Simulation summary

Q: What does r2SCAN give for Sc2O2S (#194)?
A: The net spin moment is 0.00 Bohr magnetons per atom.

Task: estimate the r2SCAN+U result for CoMnO2 (#33).
Answer: crystal density 4.80 g/cm³ and energy relative to competing phases 17 meV per atom

Q: What does r2SCAN give for ThOs3Si2 (#191)?
A: The crystal density is 14.29 g/cm³, the energy relative to competing phases is 152 meV per atom, the cohesive energy Ec is 7.14 eV atom⁻¹ and the total density of states (TDOS) at EF is 0.79 per eV per atom.

Q: What does r2SCAN+U+rVV10 fit to orders, Monte Carlo give for V3O5F (#7)?
A: The Curie temperature from exchange parameters fitted to energies of magnetic configurations is 168 K.

Q: What does r2SCAN+rVV10 give for RbFeSBr2 (#57)?
A: The E_form is -1.15 eV atom⁻¹.

Task: estimate the r2SCAN+D4 result for C4OS5 (#4).
Answer: theoretical energy band gap 1.89 eV

Task: estimate the PBE result for Li5ON (#194).
Answer: crystal density 1.79 g/cm³, energy relative to competing phases 40 meV per atom and cohesive energy Ec 3.31 eV atom⁻¹

Task: estimate the r2SCAN+rVV10 result for AuICl (#72).
Answer: E_form -0.22 eV atom⁻¹

Task: estimate the r2SCAN result for MoAl5 (P6322).
Answer: crystal density 4.22 g/cm³, energy relative to competing phases -15 meV per atom, cohesive energy Ec 4.20 eV atom⁻¹ and total density of states (TDOS) at EF 0.16 per eV per atom
Experimentally, MoAl5 (phase not stated) has a density of 3.981 g/cm³ (X-ray).

Q: What does r2SCAN give for Mn9O8Cl2 (P1)?
A: The E_form is -1.79 eV atom⁻¹.

Task: estimate the r2SCAN result for MnPt2Zn (#123).
Answer: net spin moment 0.00 Bohr magnetons per atom

Q: What does r2SCAN give for YMnCo4 (#65)?
A: The mean atomic volume is 14.5 Å3/atom.

Q: What does r2SCAN+rVV10 give for Te2Cl (C2/m)?
A: The crystal density is 4.96 g/cm³ and the cohesive energy Ec is 2.41 eV atom⁻¹.
In the lab, Te2Cl (Pnma) shows a density of 5.08 g/cm³ (single crystal, X-ray density, X-ray diffraction).

Q: What does r2SCAN give for CuScS2 (#1)?
A: The crystal density is 3.91 g/cm³, the energy relative to competing phases is 21 meV per atom and the cohesive energy Ec is 4.93 eV atom⁻¹.

Q: What does r2SCAN give for Sr3P2N3 (#64)?
A: The r2SCAN high-frequency relative permittivity is 5.65.

Q: What does r2SCAN+rVV10 give for NaFeS2 (#1)?
A: The mean atomic volume is 22.2 Å3/atom.
In the lab, NaFeS2 (I222) shows a volume of 22.84 Å³/atom (diffraction).

Task: estimate the PBEsol result for Ce4Rh12Si (Im-3m).
Answer: log10(TK in K) 4.2, probability of the Ce 4f⁰ configuration (Kondo model) 50 % and mean hybridisation ⟨Δ_4f⟩ from −3 to 0 eV relative to EF 373 meV

Q: What does r2SCAN+rVV10 give for PbBr2 (#164)?
A: The net spin moment is 0.00 Bohr magnetons per atom.

Q: What does r2SCAN+rVV10 give for K2SnBr6 (#162)?
A: The net spin moment is 0.00 Bohr magnetons per atom.

Q: What does r2SCAN give for CaC2-type LuC2?
A: The net spin moment is 0.00 Bohr magnetons per atom.

Q: What does HSE06 give for Tl2HfCl2F4 (I4/mmm)?
A: The theoretical minimum direct band gap is 5.09 eV.

Q: What does r2SCAN+rVV10 give for CsInSe2 (I-4m2)?
A: The E_form is -1.11 eV atom⁻¹.

Task: estimate the r2SCAN result for MgFe2SiN4 (Pmn21).
Answer: energy by which the lowest altermagnetic ordering is favored over its best non-AM competitor 11.9 meV per magnetic atom, average AM spin splitting 0.024 eV and largest altermagnetic splitting between spin-up and spin-down bands 0.13 eV

Task: estimate the r2SCAN+rVV10 result for K2CoIO6 (#139).
Answer: net spin moment 0.00 Bohr magnetons per atom

Task: estimate the PBE result for NaBaF3 (#221).
Answer: crystal density 4.63 g/cm³, energy relative to competing phases 153 meV per atom and cohesive energy Ec 4.56 eV atom⁻¹

Task: estimate the HSE06 result for Tl2Ag2HfSe4 (#21).
Answer: theoretical minimum direct band gap 2.69 eV

Task: estimate the r2SCAN result for RbAg2NbS4 (P-1).
Answer: crystal density 4.04 g/cm³, energy relative to competing phases 18 meV per atom and cohesive energy Ec 3.96 eV atom⁻¹

Task: estimate the r2SCAN result for ScMgMn2Ni8 (P-4m2).
Answer: crystal density 7.15 g/cm³, energy relative to competing phases 41 meV per atom, cohesive energy Ec 4.38 eV atom⁻¹ and total density of states (TDOS) at EF 0.81 per eV per atom

Q: What does r2SCAN+rVV10 give for UV2O6 (P-31m)?
A: The mean atomic volume is 11.4 Å3/atom.

Task: estimate the r2SCAN+rVV10 result for Li2TcBr6 (#149).
Answer: maximum magnetic moment on an individual atom 2.15 μB, magnetisation μ0M 0.00 T and ferromagnetic stabilization energy relative to the lowest competing magnetic order -18 meV per magnetic atom

Task: estimate the r2SCAN+rVV10 result for Li2BaGe (#59).
Answer: mean atomic volume 24.7 Å3/atom

Q: What does r2SCAN give for Sc2Co2Sn (P4/mbm) (no spin)?
A: The mean atomic volume is 16.7 Å3/atom.